According to DFT-r2SCAN, neutral La on the Ag site (La_Ag) in BaLaAgS₃ (C2/m, monoclinic) (periodic cell with 36 atoms) has a mean outward relaxation of the nearest neighbours around the defect of 0.090 Å and a largest displacement of a host atom of 0.807 Å. According to r2SCAN+rVV10, Bi at the Se position (Bi_Se) (site 1 of 5) in Ge₈SSe₇ (Cm, monoclinic) (sublattice concentration 1/14) has a calculated max. energy gap near EF of 0.672 eV and a calculated energy separation between the highest filled and lowest empty states of 0.000 eV. According to DFT-PBEsol, the (101̄0) surface of MoPd₃ (R3̄m, rhombohedral) (d_slab = 7.9 Å) has a N(E) within ~0.2 eV of EF of 1.048 states/eV per atom. According to vdW-DF3-opt1, Cs6Na2Pb7Sb (P1) (far pair) (remark: doubtful: it includes the strain energy of another functional's geometry) has an E(pair) − E(isolated defects) of 0.112 eV. At the DFT-PBEsol level, a (101)-cut slab of Zr₄GaSi (ca. 8 Å thick, in the ordered crystal's own setting, outermost Ga sites occupied by Al) shows a N(E) within ~0.2 eV of EF of 0.957 states/eV per atom. At the DFT-PBEsol level, the (11-20) surface of FeIr2Pd (R3m) (4.0 Å film) shows a magnetic moment of 0.72 μB per atom. At the DFT-PBEsol level, lead carbonate (R32, rhombohedral) shows an average volume per atom of 14.8 A^3/atom. As measured, PbCO3 (Pnma) has a volume of 13.54 Å³/atom (diffraction). According to DFT-PBEsol, the (100) surface of RbSnCl3 (P21/m) (22.0 Å film) has an electron affinity χ of 2.83 eV. At the DFT-r2SCAN level, In substituting for Li in LiLa2FeO6 (R-3) (1 in 4) (remark: not the ground state) shows an a-axis length of 5.530 Å, a c of 13.23 Å, a mean dopant-site bond length (CN = 6) of 2.097 Å and a relative change in volume per atom of 4.178 %. According to PET-OMat-S (machine-learned potential), neutral Pt on the Au site (Pt_Au) in Sc₃Pt₂Au (P4/mmm, tetragonal) (24-atom supercell, referenced to the pure elements) has a formation enthalpy of -0.67 eV. At the PET-MAD-S 1.6 (machine-learned potential) level, Pb₆S₂SeTe₃ (C2/m, monoclinic) shows an average volume per atom of 31.3 A^3/atom. At the DFT-PBEsol level, PdAuCu2In4Sn8 (C2/m) shows an average volume per atom of 23.8 A^3/atom. According to DFT-PBEsol, Fe at the Cu position (Fe_Cu) (next to 8 Cu and 4 Ga) in AuCu₅Ga₂ (I4/mmm, tetragonal) (sublattice concentration 1/20) has a N(E) within ~0.4 eV of EF of 0.361 states/eV per atom, a spin polarization near EF of -15.11 %, a net magnetic moment of the simulation cell (spin only) of 2.431 μ_B and a largest on-site spin moment of 2.393 μ_B. According to HSE06+D3(BJ), VPtSSe₃ (Cm, monoclinic) has a largest on-site spin moment of 1.321 μ_B. At the SevenNet-0 (machine-learned potential) level, ScAl₂GaO₆ (R3, rhombohedral) shows a Hill shear modulus of 94.69 GPa, an E_Hill of 246.2 GPa, an elastic modulus C11 of 357.0 GPa, an elastic modulus C12 of 160.8 GPa, an elastic modulus C13 of 121.8 GPa and an elastic modulus C33 of 330.3 GPa. At the BEEF-vdW level, the (110) surface of RuRh₄Al₅ (P4/mmm, tetragonal) (d_slab = 4.2 Å) shows a N(E) within ~0.2 eV of EF of 0.669 states/eV per atom.